Simulation summary

Q: What does DFT (r2SCAN) give for the Sr-Ag-Al compound SrAgAl6 in P4/mmm?
A: The unit-cell parameter a is 4.409 angstrom, the c-axis lattice parameter is 8.511 angstrom, the calculated density is 3.586 g/cm³ and the mean nearest-neighbor separation is 2.723 angstrom.

Q: What does r²SCAN+D3(BJ) give for Hf2TiSe3Te3 in P3m1 (uniaxial strain ε = +3% along [11-20])?
A: The unit-cell parameter a is 3.801 angstrom, the c-axis lattice parameter is 19.34 angstrom, the calculated density is 6.911 g/cm³, the mean nearest-neighbor separation is 2.716 angstrom, the min. Se–1NN distance is 2.646 angstrom and the longest center-to-vertex distance in the Se coordination polyhedron is 2.696 angstrom.

Task: estimate the DFT (r2SCAN) result for NaLiCuPS4 in I-4 (+0.8% biaxial strain in the (001) plane).
Answer: unit-cell parameter a 6.049 angstrom, c-axis lattice parameter 8.575 angstrom, calculated density 2.675 g/cm³, mean nearest-neighbor separation 2.240 angstrom, min. Li–1NN distance 2.479 angstrom and longest center-to-vertex distance in the Li coordination polyhedron 2.479 angstrom

Task: estimate the DFT (r2SCAN) result for ZrNbGe2Sb2 in P4mm (-2% biaxial strain in the (001) plane).
Answer: unit-cell parameter a 3.698 angstrom, c-axis lattice parameter 8.579 angstrom, calculated density 8.110 g/cm³, mean nearest-neighbor separation 2.772 angstrom, min. Ge–1NN distance 2.615 angstrom and longest center-to-vertex distance in the Ge coordination polyhedron 2.856 angstrom

Task: estimate the DFT (r2SCAN) result for AuAg3 in I4/mmm (-2% biaxial strain in the (001) plane).
Answer: unit-cell parameter a 4.027 angstrom, c-axis lattice parameter 8.456 angstrom, calculated density 12.61 g/cm³, mean nearest-neighbor separation 2.847 angstrom, min. Ag–1NN distance 2.847 angstrom and longest center-to-vertex distance in the Ag coordination polyhedron 2.919 angstrom

Task: estimate the r²SCAN+rVV10 result for Sn2PtSSe5 in P3m1 (P = 4 GPa).
Answer: unit-cell parameter a 3.725 angstrom, c-axis lattice parameter 16.39 angstrom, calculated density 7.249 g/cm³, mean nearest-neighbor separation 2.600 angstrom, min. Pt–1NN distance 2.434 angstrom and longest center-to-vertex distance in the Pt coordination polyhedron 2.491 angstrom

Q: What does DFT-PBEsol give for Sr3SSe2 in Immm?
A: The unit-cell parameter a is 4.320 angstrom, the b lattice parameter is 6.122 angstrom, the c-axis lattice parameter is 12.98 angstrom, the calculated density is 4.382 g/cm³ and the mean nearest-neighbor separation is 3.033 angstrom.

Q: What does DFT (r2SCAN) give for ordered Sc0.5Al0.5N in R3m?
A: The unit-cell parameter a is 3.259 angstrom, the c-axis lattice parameter is 16.25 angstrom, the calculated density is 3.331 g/cm³, the mean nearest-neighbor separation is 1.948 angstrom, the min. Al–1NN distance is 1.887 angstrom and the longest center-to-vertex distance in the Al coordination polyhedron is 1.972 angstrom.

Task: estimate the DFT (r2SCAN) result for Pt2PdAl in P4/mbm.
Answer: unit-cell parameter a 5.364 angstrom, c-axis lattice parameter 4.113 angstrom, calculated density 14.69 g/cm³ and mean nearest-neighbor separation 2.553 angstrom

As measured, V2O5 (Pmmn) has a = 3.545, b = 11.498, c = 4.345 Å (diffraction, on the paper's own axes) and a density of 3.4 g/cm³ (α).
Q: What does DFT (r2SCAN) give for α-V2O5 in Pmmn?
A: The unit-cell parameter a is 3.541 angstrom, the calculated density is 3.386 g/cm³, the mean nearest-neighbor separation is 1.687 angstrom and the longest center-to-vertex distance in the V coordination polyhedron is 2.029 angstrom.

Task: estimate the hybrid DFT (HSE06) result for ordered PbS0.5Se0.5 in I41/amd (P = 1 GPa).
Answer: unit-cell parameter a 6.039 angstrom, c-axis lattice parameter 12.07 angstrom, calculated density 7.931 g/cm³, mean nearest-neighbor separation 2.963 angstrom, min. S–1NN distance 2.944 angstrom and longest center-to-vertex distance in the S coordination polyhedron 3.020 angstrom

Task: estimate the DFT (r2SCAN) result for TiNbCN in P4mm.
Answer: unit-cell parameter a 3.095 angstrom, c-axis lattice parameter 8.728 angstrom, calculated density 6.624 g/cm³ and mean nearest-neighbor separation 2.160 angstrom

Task: estimate the r²SCAN+D3(BJ) result for Cu2VS4 (copper vanadium sulfide) in P-42m (+1.6% (001) biaxial strain).
Answer: unit-cell parameter a 5.443 angstrom, c-axis lattice parameter 4.859 angstrom, calculated density 3.533 g/cm³, mean nearest-neighbor separation 2.200 angstrom, min. V–1NN distance 2.172 angstrom and longest center-to-vertex distance in the V coordination polyhedron 2.172 angstrom

Q: What does DFT (r2SCAN) give for the Re-Rh compound ReRh2 in Cmcm (+1% (010) biaxial strain)?
A: The unit-cell parameter a is 2.730 angstrom, the b lattice parameter is 14.10 angstrom, the c-axis lattice parameter is 4.384 angstrom, the calculated density is 15.43 g/cm³, the mean nearest-neighbor separation is 2.670 angstrom and the min. Re–1NN distance is 2.675 angstrom.

In the lab, Cr3PtN (Pm-3m) shows a = 3.879 Å (experimental column of Table 9.1).
Task: estimate the DFT (r2SCAN) result for Cr3PtN in Pm-3m (remark: not the ground state; doubtful).
Answer: unit-cell parameter a 3.807 angstrom, calculated density 10.98 g/cm³ and mean nearest-neighbor separation 2.061 angstrom

Q: What does DFT (r2SCAN) give for ScRuCo2C (scandium ruthenium cobalt carbide) in P4/mmm (-1% (001) biaxial strain)?
A: The unit-cell parameter a is 3.799 angstrom, the c-axis lattice parameter is 4.041 angstrom, the calculated density is 7.858 g/cm³, the mean nearest-neighbor separation is 2.081 angstrom, the min. Ru–1NN distance is 2.020 angstrom and the longest center-to-vertex distance in the Ru coordination polyhedron is 2.020 angstrom.

Experiment gives LaNbO4 (monoclinic, C2/c) a density of 5.906 g/cm³ (powder, X-ray density, XRD unit cell).
Q: What does DFT (r2SCAN) give for lanthanum niobate in I41/a?
A: The unit-cell parameter a is 5.406 angstrom, the c-axis lattice parameter is 11.62 angstrom, the calculated density is 5.783 g/cm³ and the mean nearest-neighbor separation is 1.974 angstrom.

Task: estimate the DFT (r2SCAN) result for AlSiP in R3m (+2.25% (11-20) biaxial strain).
Answer: unit-cell parameter a 3.907 angstrom, c-axis lattice parameter 29.30 angstrom, calculated density 2.251 g/cm³, mean nearest-neighbor separation 2.362 angstrom, min. Si–1NN distance 2.319 angstrom and longest center-to-vertex distance in the Si coordination polyhedron 2.537 angstrom

Task: estimate the HSE06+D3 result for gold tribromide in P-1 (P = 4.5 GPa).
Answer: unit-cell parameter a 6.027 angstrom, b lattice parameter 5.978 angstrom, c-axis lattice parameter 6.486 angstrom, calculated density 7.014 g/cm³, mean nearest-neighbor separation 2.411 angstrom and min. Au–1NN distance 2.396 angstrom

Task: estimate the hybrid DFT (HSE06) result for Ca2ZrSnN4 (calcium zirconium tin nitride) in P2/m (P = 4 GPa).
Answer: unit-cell parameter a 5.683 angstrom, b lattice parameter 3.262 angstrom, c-axis lattice parameter 5.877 angstrom, calculated density 5.602 g/cm³ and mean nearest-neighbor separation 2.275 angstrom

Task: estimate the hybrid DFT (HSE06) result for Na3LuCl6 (sodium lutetium chloride) in R3.
Answer: unit-cell parameter a 6.962 angstrom, c-axis lattice parameter 18.73 angstrom, calculated density 2.893 g/cm³ and mean nearest-neighbor separation 2.656 angstrom

Task: estimate the hybrid DFT (HSE06) result for SrCuO6I in P312.
Answer: unit-cell parameter a 5.104 angstrom, c-axis lattice parameter 5.410 angstrom, calculated density 5.090 g/cm³, mean nearest-neighbor separation 1.956 angstrom, min. Sr–1NN distance 2.529 angstrom and longest center-to-vertex distance in the Sr coordination polyhedron 2.529 angstrom

In the lab, unstrained TaS2 (1T, P-3m1) shows a = 3.365 Å. In the lab, unstrained TaS2 (1s, P-3m1) shows a density of 7.16 g/cm³ (x-ray).
Q: What does r²SCAN+D3(BJ) give for 1T-tantalum(IV) sulfide (uniaxial strain ε = +1.2% along [11-20])?
A: The unit-cell parameter a is 3.366 angstrom, the c-axis lattice parameter is 5.913 angstrom, the calculated density is 6.964 g/cm³, the mean nearest-neighbor separation is 2.463 angstrom, the min. S–1NN distance is 2.463 angstrom and the longest center-to-vertex distance in the S coordination polyhedron is 2.469 angstrom.

Task: estimate the hybrid DFT (HSE06) result for MgSe2 in R-3m (+2.4% biaxial strain in the (0001) plane).
Answer: unit-cell parameter a 4.285 angstrom, c-axis lattice parameter 14.58 angstrom, calculated density 3.917 g/cm³, mean nearest-neighbor separation 2.503 angstrom, min. Se–1NN distance 2.369 angstrom and longest center-to-vertex distance in the Se coordination polyhedron 2.369 angstrom

Experiment gives C (R-3m) a = 2.46, c = 10.1 Å (graphite, rhombohedral (β), hexagonal axes). Experiment gives C (phase not stated) a density of 2.26 g/cm³ (293 K).
Q: What does r²SCAN+rVV10 give for rhombohedral graphite (carbon)?
A: The unit-cell parameter a is 2.455 angstrom, the c-axis lattice parameter is 10.03 angstrom, the calculated density is 2.286 g/cm³, the mean nearest-neighbor separation is 1.418 angstrom, the min. C–1NN distance is 1.418 angstrom and the longest center-to-vertex distance in the C coordination polyhedron is 1.418 angstrom.

Measurements on Zr (P6/mmm) find a = 5.036, c = 3.109 Å (ω, 298 K, metastable, recovered from high pressure) and a density of 6.59 g/cm³ (ω).
Task: estimate the DFT (r2SCAN) result for omega-phase zirconium.
Answer: unit-cell parameter a 5.038 angstrom, c-axis lattice parameter 3.159 angstrom, calculated density 6.547 g/cm³ and mean nearest-neighbor separation 2.992 angstrom

Q: What does DFT (r2SCAN) give for the W-Mn-Fe-Al compound WMnFeAl in F-43m?
A: The unit-cell parameter a is 5.817 angstrom, the calculated density is 10.85 g/cm³, the mean nearest-neighbor separation is 2.519 angstrom, the min. W–1NN distance is 2.519 angstrom and the longest center-to-vertex distance in the W coordination polyhedron is 2.519 angstrom.

Experiment gives GeO2 (P3121) a = 4.972, c = 5.648 Å (quartz type) and a density of 4.23 g/cm³ (hexagonal, 298 K).
Task: estimate the DFT (r2SCAN) result for alpha-quartz germania in P3121.
Answer: unit-cell parameter a 4.988 angstrom, c-axis lattice parameter 5.675 angstrom, calculated density 4.262 g/cm³, mean nearest-neighbor separation 1.742 angstrom, min. Ge–1NN distance 1.742 angstrom and longest center-to-vertex distance in the Ge coordination polyhedron 1.749 angstrom

Q: What does DFT-PBEsol give for In2GaSb3 in I-4m2?
A: The unit-cell parameter a is 4.511 angstrom, the c-axis lattice parameter is 19.20 angstrom, the calculated density is 5.648 g/cm³ and the mean nearest-neighbor separation is 2.746 angstrom.

Task: estimate the hybrid DFT (HSE06) result for MgCd2S2Te in P3m1.
Answer: unit-cell parameter a 4.265 angstrom, c-axis lattice parameter 10.55 angstrom, calculated density 4.404 g/cm³, mean nearest-neighbor separation 2.581 angstrom, min. Te–1NN distance 2.754 angstrom and longest center-to-vertex distance in the Te coordination polyhedron 2.797 angstrom

Task: estimate the DFT-PBEsol result for BaAuGe (barium gold germanide) in P-6m2.
Answer: unit-cell parameter a 4.423 angstrom, c-axis lattice parameter 4.829 angstrom, calculated density 8.260 g/cm³ and mean nearest-neighbor separation 2.874 angstrom

Q: What does DFT (r2SCAN) give for CaMg2P2 (calcium magnesium phosphide) in P-3m1?
A: The unit-cell parameter a is 4.228 angstrom, the c-axis lattice parameter is 6.952 angstrom, the calculated density is 2.324 g/cm³ and the mean nearest-neighbor separation is 2.651 angstrom.